{"formula": "wurtzite InP", "sg": "P63mc", "case": "+0.5% uniaxial strain along [1-100]", "xc": "GLLB-SC", "calculated direct gap Eg,dir [eV]": 1.415, "experiment": "InP (P63mc): band gap = 1.42 eV (nanostructure, 300 K, photoluminescence)"}
{"formula": "Hf2ZrTiS4Se4", "sg": "C2/m", "xc": "HSE06+D3(BJ)", "calculated direct gap Eg,dir [eV]": 0.693}
{"formula": "Sr4OSe3", "sg": "P4/mmm", "xc": "evGW0@PBEsol", "calculated direct gap Eg,dir [eV]": 3.371}
{"formula": "In2AlGaSe6", "sg": "P1", "case": "8 GPa", "xc": "hybrid DFT (HSE06)", "calculated direct gap Eg,dir [eV]": 2.014}
{"formula": "cubic potassium tantalum oxide", "case": "[110]–[001] shear strain: +3.6%", "xc": "PBEsol+SOC", "calculated direct gap Eg,dir [eV]": 2.355, "experiment": "unstrained KTaO3 (Pm-3m): smallest direct gap = 4.15 eV (295 K, spectroscopic ellipsometry)"}
{"formula": "CaPb2I6", "sg": "C2/m", "xc": "hybrid DFT (HSE06)", "calculated direct gap Eg,dir [eV]": 3.399}
{"formula": "Mg2Zn3STe4", "sg": "R3m", "xc": "HSEsol", "calculated direct gap Eg,dir [eV]": 1.495}
{"formula": "MgZnSSe", "sg": "P63mc", "case": "1 GPa", "xc": "hybrid DFT (HSE06)", "calculated direct gap Eg,dir [eV]": 3.181}
{"formula": "CaGeF4", "sg": "Amm2", "xc": "hybrid DFT (HSE06)", "calculated direct gap Eg,dir [eV]": 6.084}
{"formula": "Al3NAs2", "sg": "I-4m2", "case": "4 GPa", "xc": "hybrid DFT (HSE06)", "calculated direct gap Eg,dir [eV]": 1.088}
{"formula": "chalcopyrite CuBSe2", "sg": "I-42d", "xc": "hybrid DFT (HSE06)", "calculated direct gap Eg,dir [eV]": 2.414}
{"formula": "CaPdO3", "sg": "C2/m", "xc": "LMBJ", "calculated direct gap Eg,dir [eV]": 2.762}